Simulation summary

Within LDA, hcp Rh is found to have an atomic volume of 13.3 Å³ per atom. Experiment gives Rh (Fm-3m) a volume of 13.75 Å³/atom (diffraction).
Within r2SCAN+D3(BJ), OZn in F-43m, no. 216 is found to have an atomic volume of 11.6 Å³ per atom. Measurements on OZn (P63mc) find a volume of 11.80 Å³/atom (diffraction).
Within PET-MAD-S 1.6 (machine-learned potential), ordered Ge1.5Si1.5N4 in Imm2, no. 44 (-2.25% biaxial strain in the (001) plane) is found to have an atomic volume of 8.8 Å³ per atom.
CuO2Sc in P-6m2, no. 187 was studied in SevenNet-0 (machine-learned potential), where its atomic volume equals 12.7 Å³ per atom. Experimentally, CuO2Sc (P63/mmc) has a volume of 12.78 Å³/atom (11 K, diffraction).
Within rSCAN, N2OTi2 in Cmc21, no. 36 (-3% biaxial strain in the (100) plane) is found to have an atomic volume of 15.8 Å³ per atom.
Au2BiSbTe4 in Cc was studied in PBE, where its atomic volume equals 31.3 Å³ per atom.
Within SevenNet-l3i5 (machine-learned potential), GeMg2O4 in Fd-3m, no. 227 is found to have an atomic volume of 10.4 Å³ per atom. When it is measured, the volume is 10.01 Å³/atom (diffraction).
ordered AlAs0.8Sb0.2 in I-4m2, no. 119 (+1% biaxial strain in the (001) plane) was studied in PBE+D3(BJ), where its atomic volume equals 24.3 Å³ per atom.
Within rev-vdW-DF2, Cl2CrP2W in P-6m2, no. 187 is found to have an atomic volume of 16.3 Å³ per atom.
antifluorite Mg2Sn in Fm-3m, no. 225 (at 1 GPa) was studied in PBE, where its atomic volume equals 25.7 Å³ per atom. Experiment gives Mg2Sn (Fm-3m) at ambient pressure a volume of 25.80 Å³/atom (diffraction).
ordered ZnS0.5Te0.5 in P-4m2, no. 115 (-2% biaxial strain in the (001) plane) was studied in Stillinger-Weber (force field), where its atomic volume equals 23.9 Å³ per atom.
K2NbO6Ta in Fm-3m, no. 225 was studied in LAK, where its atomic volume equals 13.0 Å³ per atom.
Within SevenNet-l3i5 (machine-learned potential), ordered Hf0.5Zr0.5O2 in I41/a, no. 88 (-0.5% uniaxial strain along [001]) is found to have an atomic volume of 11.5 Å³ per atom.
ordered Zn0.25Cd0.75Se in P-43m, no. 215 was studied in MACE-MPA-0 (machine-learned potential), where its atomic volume equals 28.5 Å³ per atom.
Within PBE+D3(BJ), HfNbSn2Te8 in Cm, no. 8 is found to have an atomic volume of 29.4 Å³ per atom.
ordered Sc0.5In0.5N in P-1, no. 2 was studied in PET-MAD-S 1.6 (machine-learned potential), where its atomic volume equals 11.9 Å³ per atom.
PdIn in Pm-3m (-2% uniaxial strain along [110]) was studied in PBEsol, where its atomic volume equals 17.0 Å³ per atom.
ordered Mg0.5Zn0.5O in Cm, no. 8 (at 12 GPa) was studied in PET-OMAD-S (machine-learned potential), where its atomic volume equals 10.9 Å³ per atom.
AsMo in P63/mmc, no. 194 was studied in LDA, where its atomic volume equals 15.5 Å³ per atom.
Within PBE, ordered Hf0.5Zr0.5N in Cm, no. 8 is found to have an atomic volume of 11.9 Å³ per atom.
Within PET-OMat-S (machine-learned potential), Ruddlesden-Popper Sr2TiO4 in I4/mmm is found to have an atomic volume of 13.9 Å³ per atom. Measurements on Sr2TiO4 (I4/mmm) find a volume of 13.58 Å³/atom (diffraction).
Within PBEsol+D3(BJ), AlN (-1.6% biaxial strain in the (0001) plane) is found to have an atomic volume of 10.1 Å³ per atom. In the lab, unstrained AlN (P63mc) shows a volume of 10.43 Å³/atom (diffraction).
Within PBE, MgO in Fm-3m (+3% uniaxial strain along [111]) is found to have an atomic volume of 9.8 Å³ per atom. Experiment gives unstrained MgO (Fm-3m) a volume of 9.35 Å³/atom (300 K, diffraction).
In5PAs4 in R3m was studied in r2SCAN, where its atomic volume equals 27.9 Å³ per atom.